{"compound": "Pt4Ge3As2Te3", "space_group": "R3", "method": "HSE06", "calculated least direct gap [eV]": 0.97}
{"compound": "Li2GeV2O8", "space_group": "P-4", "method": "HSE06", "calculated least direct gap [eV]": 5.11, "calculated band gap with spin-orbit coupling [eV]": 4.92}
{"compound": "Te5Se", "space_group": "C2/c", "method": "r2SCAN", "calculated least direct gap [eV]": 0.82}
{"compound": "LiYSn3Te5", "space_group": "R3m", "method": "HSE06+D3", "calculated least direct gap [eV]": 0.82, "density [g/cm³]": 6.21, "energy above competing phases [meV/atom]": 28}
{"compound": "CaV2O6", "space_group": "C2/c", "method": "r²SCAN+U", "calculated least direct gap [eV]": 3.54}
{"compound": "ordered Hf0.5Zr0.5O2", "space_group": "P-1", "method": "HSE06", "calculated least direct gap [eV]": 5.44}
{"compound": "AlSb7O19", "space_group": "C2", "method": "HSE06", "calculated least direct gap [eV]": 2.61}
{"compound": "KNa4Ca4(AsO4)4F", "space_group": "I4/m", "method": "HSE06", "calculated least direct gap [eV]": 5.61}
{"compound": "B4O3N2", "space_group": "P1", "method": "HSE06", "calculated least direct gap [eV]": 6.41}
{"compound": "BeB2O4", "space_group": "Pmn21", "method": "HSE06", "calculated least direct gap [eV]": 9.73}
{"compound": "CdSn2O5", "space_group": "Cmcm", "method": "HSE06", "calculated least direct gap [eV]": 2.32}
{"compound": "orthorhombic ZnSb", "space_group": "Pbca", "method": "HSE06", "calculated least direct gap [eV]": 0.95, "calculated band gap with spin-orbit coupling [eV]": 0.59, "density [g/cm³]": 6.29, "energy above competing phases [meV/atom]": -2, "experimental value": "band gap = 0.53 eV (orthorhombic Pbca), density = 6.41 g/cm³"}